First-principles data

ordered Cd₀.₂₅Hg₀.₂₅Zn₀.₅Se (P4̄2m) by PET-OMat-S+D3(BJ) (machine-learned potential) => formation energy -0.49 eV/atom
InTaF₆ (R3̄) by r2SCAN meta-GGA (remark: doubtful) => electron effective mass 3.30 m_e
scheelite-type scandium vanadate (I4₁/a), -0.75% isotropic strain within the (001) plane by PBEsol+U => energy relative to the unstrained cell 1.444 meV/atom, mean in-plane stress, positive in tension -2.695 GPa
CaZn₂As₂ (P3̄m1), -3% biaxial strain parallel to (0001), zero out-of-plane strain by PET-OMAD-S (machine-learned potential) => energy relative to the unstrained cell 20.01 meV/atom, mean in-plane stress, positive in tension -5.676 GPa
Mo₃Co₃Al₂ (R32), at 4 GPa by SG4 => density of states within about 0.2 eV of the Fermi level 0.854 states/eV per atom
ordered Zr₀.₅Ti₀.₅Te₂ (P2/m), uniaxial [001] strain of -2% by r²SCAN+D3(BJ) => calculated band gap 0.00 eV
double perovskite barium zinc tungstate, +3.6% biaxial strain parallel to (110), zero out-of-plane strain by DD-RSH-CAM => calculated band gap 5.48 eV
solid hydrogen peroxide (HO), at 4 GPa by vdW-DF-cx => lowest optical phonon at the zone centre (negative if imaginary) 128.4 cm⁻¹
Cs₃At₂IBr₃Cl₃ (Cm) by AM05 => electron effective mass 0.87 m_e
TiTaGe₂ (Pmmm) by DFT (PBEsol) => formation energy -0.26 eV/atom
2H-germanium, uniaxial [11̄00] strain of -1.5% by optB88-vdW => calculated band gap 0.00 eV
Ag3BiS4 (I-42m) by HISS => volume 25.1 Å³/atom
Y₂BiSbS₆ (Pm) by r2SCAN meta-GGA => formation energy -1.37 eV/atom
Rh₂PdAuNi₄Ge₄ (I4mm), +0.8% isotropic strain within the (001) plane by r2SCAN meta-GGA => strain normal to the (001) plane -0.732 %
1T-zirconium disulfide by r²SCAN+D3(BJ) => calculated band gap 1.17 eV [experiment: band gap 1.68 eV (1T octahedral layered)]
Au2CdSnSeSTe2 (Cm) by PET-MAD-S 1.6 (machine-learned potential) => formation energy -0.23 eV/atom